Simulation summary

1. L10 TiAl: DFT (r2SCAN) formation energy -0.44 eV per atom [expt.: formation enthalpy = -72.7 kJ/mol, or -0.377 eV per atom]
2. hexagonal Mo2ReP3 (space group #189): DFT (r2SCAN) volume 14.3 Å³/atom
3. rhombohedral Rb3SnSbH2 (space group #160): r2SCAN with spin-orbit coupling r²SCAN band gap including spin–orbit coupling 1.25 eV
4. rhombohedral Ti2VB4C (space group #166): DFT (r2SCAN) frequency of the highest optical mode at q = 0 neglecting LO–TO splitting 895 cm⁻¹, lowest optic-mode frequency ω_opt,min 219 cm⁻¹, root-mean-square vibrational frequency 532 cm⁻¹
5. rhombohedral Li2CaC6P (space group #160): r2SCAN+rVV10 lowest principal plasma energy 0.27 eV, total solar absorptance of a smooth, flat surface 59 %, −Re(ε)/Im(ε) at a wavelength of 633 nm 0.00, reflectance at 633 nm 14 %
6. orthorhombic LiCuPdO2 (space group #63): DFT (r2SCAN) volume 10.1 Å³/atom
7. cubic TlPb3Te3I (space group #221): r2SCAN+rVV10 ρ_calc 7.92 g/cm³, E_compound − E_competing phases 166 meV/atom, cohesive energy of the solid 2.96 eV per atom, DOS at EF 0.07 per eV per atom
8. tetragonal CaOsAsF (space group #129): DFT (r2SCAN) intrinsic resistivity at 300 K 37.0 uOhm cm
9. K2SrCl4 (space group I-42d): r2SCAN+rVV10 total magnetic moment per atom 0.00 μB per atom
10. CdI2-type HfSe2: hybrid DFT (HSE06) calculated bandgap energy 1.20 eV [expt.: band gap = 1.22 eV (CdI2-type layered hexagonal, single crystal, 300 K, optical absorption)]
11. monoclinic K2TeSe4 (space group #12): r2SCAN+rVV10 total magnetic moment per atom 0.00 μB per atom
12. tetragonal LiMgPt2Sb2 (space group #115), wavelength: 633, thickness: 10: PBEsol, for the best-conducting or the mean polarisation lowest plasmon energy (best-conducting or mean polarization) 15.34 eV
13. glaserite-type K3LuV2O8: DFT (r2SCAN) static dielectric constant ε0 13.6
14. orthorhombic K2CdSn (space group #63), start: r²SCAN: GW (G0W0 from r2SCAN) calculated bandgap energy 0.41 eV
15. tetragonal Rb2K5CaH4 (space group #123): DFT (r2SCAN) ρ_calc 1.34 g/cm³, cohesive energy of the solid 1.66 eV per atom
16. Pd6CdPb (space group Fm-3m): DFT-PBEsol volume 16.0 Å³/atom
17. Ga2SiO5 (space group P-1): DFT (r2SCAN) ρ_calc 5.12 g/cm³, E_compound − E_competing phases 25 meV/atom, cohesive energy of the solid 5.48 eV per atom
18. rhombohedral Cu2InGaO4 (space group #166): DFT (r2SCAN) frequency of the highest optical mode at q = 0 neglecting LO–TO splitting 739 cm⁻¹, strongest Raman mode frequency 693 cm⁻¹, differential Raman cross-section per unit volume of the most intense peak above 50 cm⁻¹ 33.7 10⁻⁹ per cm and steradian, combined scattering efficiency of all Raman peaks above 50 cm⁻¹ (longitudinal optical phonons omitted) 81.6 10⁻⁹ per cm and steradian, integrated intensity of the strongest Raman peak relative to the total above 50 cm⁻¹ (LO modes excluded) 41 %
19. orthorhombic KScF4 (space group #63): DFT-PBEsol ρ_calc 2.63 g/cm³
20. perovskite-type YRh3B: DFT (r2SCAN) (remark: the magnetic order is undecided) total magnetic moment per atom 0.11 μB per atom
21. Ba3I2F4 (space group I4/mmm): DFT (r2SCAN) calculated bandgap energy 4.66 eV
22. rhombohedral Zr4C2S3 (space group #160): DFT (r2SCAN) ρ_calc 5.15 g/cm³, E_compound − E_competing phases 127 meV/atom, cohesive energy of the solid 6.63 eV per atom, DOS at EF 0.57 per eV per atom
23. triclinic CsPO2Se (space group #2): r2SCAN+rVV10 volume 23.9 Å³/atom
24. rhombohedral SbI3 (space group #148), window: 50 450: r2SCAN+rVV10 frequency of the most intense Raman mode in the 50–450 cm⁻¹ range 113 cm⁻¹, Raman efficiency of the most intense line between 50 and 450 cm⁻¹ 7402.4 10⁻⁹ per cm and steradian, total Raman efficiency S_tot in the 50–450 cm⁻¹ window without LO lines 16010.9 10⁻⁹ per cm and steradian, integrated intensity of the strongest Raman peak between 50 and 450 cm⁻¹ relative to the total above 50 cm⁻¹ (LO modes excluded) 46 %, frequency of the highest optical mode at q = 0 neglecting LO–TO splitting 166 cm⁻¹ [expt.: highest zone-centre phonon = 177 cm⁻¹ (powder, Au mode, dispersed in Nujol, infrared absorption)]